{"compound": "MoReNb4", "space_group": "Cmmm", "system": "at 1.5 GPa", "method": "DFT (r2SCAN)", "length of lattice vector a [Å]": 4.542, "unit cell dimension b [Å]": 9.772, "cell length c [Å]": 4.544, "density [g/cm^3]": 10.76, "average nearest-neighbour interatomic distance [Å]": 2.761, "smallest first-neighbour distance of molybdenum [Å]": 2.760}
{"compound": "Al6CuRu2", "space_group": "C2/m", "system": "+1.2% uniaxial strain along [100]", "method": "DFT (r2SCAN)", "length of lattice vector a [Å]": 9.057, "unit cell dimension b [Å]": 3.126, "cell length c [Å]": 9.386, "density [g/cm^3]": 5.700, "average nearest-neighbour interatomic distance [Å]": 2.573, "smallest first-neighbour distance of aluminum [Å]": 2.552}
{"compound": "B19 PtMo", "system": "+3% biaxial strain in the (001) plane", "method": "DFT (r2SCAN)", "length of lattice vector a [Å]": 4.610, "unit cell dimension b [Å]": 2.811, "cell length c [Å]": 4.854, "density [g/cm^3]": 15.37, "average nearest-neighbour interatomic distance [Å]": 2.802, "smallest first-neighbour distance of platinum [Å]": 2.802, "measured": "PtMo (Pmma): a = 4.475, b = 2.729, c = 4.914 Å (on the paper's own axes); unstrained PtMo (phase not stated): density = 15.7 g/cm³ (approximate)"}
{"compound": "Cr3CP", "space_group": "Cmcm", "system": "no spin", "method": "DFT-PBEsol", "length of lattice vector a [Å]": 2.850, "unit cell dimension b [Å]": 9.835, "cell length c [Å]": 7.255, "density [g/cm^3]": 6.499, "average nearest-neighbour interatomic distance [Å]": 1.998, "measured": "Cr3CP (Cmcm): a = 3.051, b = 9.702, c = 7.295 Å (on the paper's own axes)"}